{"compound": "Br4CoNi", "system": "two-dimensional (2D) nanosheet, +2.25% biaxial strain in its plane", "method": "DFT (PBE)", "max. atomic spin moment ms [μ_B]": 2.420, "mean normal membrane stress (tension positive) [N/m]": 1.106}
{"compound": "Al3InN4", "space_group": "Cm", "system": "+0.75% uniaxial strain along [010]", "method": "HSE06@PBE", "theoretical energy gap [eV]": 3.52}
{"compound": "Al3Sn", "space_group": "P63/mmc", "method": "PET-OMAD-S (machine-learned potential)", "formation energy [eV per atom]": 0.13}
{"compound": "FeO6Sr2Zr", "space_group": "Fm-3m", "system": "+1.6% uniaxial strain along [110]", "method": "DFT (PBE)", "density of states N(E) averaged over approximately EF ± 0.2 eV [states/eV per atom]": 0.367, "spin polarization near the Fermi level [%]": -99.95, "max. atomic spin moment ms [μ_B]": 1.605, "strain energy Es [meV/atom]": 2.166, "uniaxial stress (tension positive) [GPa]": 3.479}
{"compound": "Al2As2GaP", "space_group": "P3m1", "system": "-3.6% biaxial strain in the (0001) plane", "method": "RPBE", "theoretical energy gap [eV]": 0.95}
{"compound": "Al2O6ScY", "space_group": "P2_1/c", "method": "SevenNet-l3i5 (machine-learned potential)", "remark": "without LO-TO splitting", "maximum zone-center phonon frequency (no LO-TO splitting) [cm-1]": 810}
{"compound": "Si3TiV4", "space_group": "I4/mcm", "system": "-3% biaxial strain in the (001) plane", "method": "DFT (LDA)", "remark": "doubtful: the average over energy may be far from the value at the Fermi level itself, and can even change the other way", "density of states N(E) averaged over approximately EF ± 0.4 eV [states/eV per atom]": 0.869}
{"compound": "Ga4Se3Te", "space_group": "P3m1", "method": "PET-OMAD-S+D3(BJ) (machine-learned potential)", "B0 [GPa]": 37}
{"compound": "Fe2OS", "space_group": "P-6m2", "system": "at 10 GPa", "method": "DFT (r2SCAN)", "net spin moment [μ_B/atom]": 1.26}
{"compound": "AuPbPr", "space_group": "P6_3/mmc", "method": "PET-OMat-S (machine-learned potential)", "volume [Å3/atom]": 26.9}
{"compound": "GeS", "system": "sheet, -1.5% uniaxial strain along a shortest lattice vector", "method": "PBE+D3", "electron affinity [eV]": 3.36}
{"compound": "CaCo4Si4Zr", "space_group": "C2/m", "method": "PET-OMat-S (machine-learned potential)", "volume [Å3/atom]": 14.2}
{"compound": "Ag2O11Ta4", "space_group": "R-3c", "system": "on the lattice of Na2Ta4O11", "method": "DFT (PBEsol)", "reciprocal of the direction-averaged inverse hole effective mass [mₑ]": 1.921}
{"compound": "BiSe2Tl", "space_group": "R-3m", "system": "+1% biaxial strain in the (0001) plane", "expt.": "unstrained BiSe2Tl (rhombohedral, R-3m): a = 4.24, c = 22.33 Å (hexagonal axes)", "method": "DFT (PBEsol)", "cell length a [angstrom]": 4.280, "lattice constant c [angstrom]": 21.82, "ρ [g/cm^3]": 8.222, "mean nearest-neighbour distance [angstrom]": 3.015, "shortest center-to-vertex distance in the Se coordination polyhedron [angstrom]": 2.959, "maximum first-shell bond length around selenium [angstrom]": 3.185}
{"compound": "Li5Mn3O10Si2", "space_group": "P1", "method": "PBE+U", "cell length a [angstrom]": 5.130, "cell length b [angstrom]": 5.183, "lattice constant c [angstrom]": 7.606}
{"compound": "γ-AlHO2", "space_group": "Cmc2_1", "system": "-0.8% biaxial strain in the (010) plane", "method": "mBJ", "electron band mass [mₑ]": 0.47}
{"compound": "Ti4VCN4", "space_group": "R3m", "system": "-0.75% biaxial strain in the (0001) plane", "method": "DFT (LDA)", "theoretical energy gap [eV]": 0.00}
{"compound": "trigonal Se", "space_group": "P3121", "expt.": "shear modulus = 9.2 GPa (hexagonal, 300 K, Voigt-Reuss-Hill average of measured single-crystal constants), Young's modulus = 23.4 GPa (hexagonal, isotropic average of single-crystal elastic constants, ultrasonics), C11 = 19.8 GPa (single crystal), C12 = 7.3 GPa (trigonal, single crystal, 298 K), C13 = 20.2 GPa (at room temperature, on a single crystal)", "method": "DFT (PBEsol)", "remark": "doubtful: it relaxed to a cell whose proportions differ from the given one's by over 8%", "GH [GPa]": 22.50, "Hill-averaged Young's modulus [GPa]": 55.39, "c11 [GPa]": 47.94, "c12 [GPa]": 12.56, "c13 [GPa]": 31.49}
{"compound": "CdIn4MgO8", "space_group": "F-43m", "system": "on the lattice of MgCdGa4O8", "method": "DFT (PBE)", "remark": "doubtful", "reciprocal of the direction-averaged inverse hole effective mass [mₑ]": 6.458}
{"compound": "GeNi4Si3", "space_group": "Cmc2_1", "method": "PET-OMat-S (machine-learned potential)", "remark": "doubtful: it relaxed to a cell whose proportions differ from the given one's by over 8%", "volume [Å3/atom]": 12.5}
{"compound": "Be4O7Te", "space_group": "F-43m", "system": "at 6 GPa", "expt.": "Be4O7Te (F-43m) at ambient pressure: volume = 9.06 Å³/atom (diffraction)", "method": "DFT (PBEsol)", "volume [Å3/atom]": 8.9}
{"compound": "Cr2MoSi6", "space_group": "C222", "system": "-0.5% biaxial strain in the (001) plane", "method": "PET-OMat-S (machine-learned potential)", "volume [Å3/atom]": 12.4}
{"compound": "MgMnSeTe", "space_group": "Pm", "system": "-1% uniaxial strain along [001]", "method": "DFT (PBEsol)", "max. atomic spin moment ms [μ_B]": 4.164, "strain energy Es [meV/atom]": 0.583, "uniaxial stress (tension positive) [GPa]": -0.827}
{"compound": "Ba2HfSe6Zr", "space_group": "P-3m1", "method": "AM05", "theoretical energy gap [eV]": 0.00}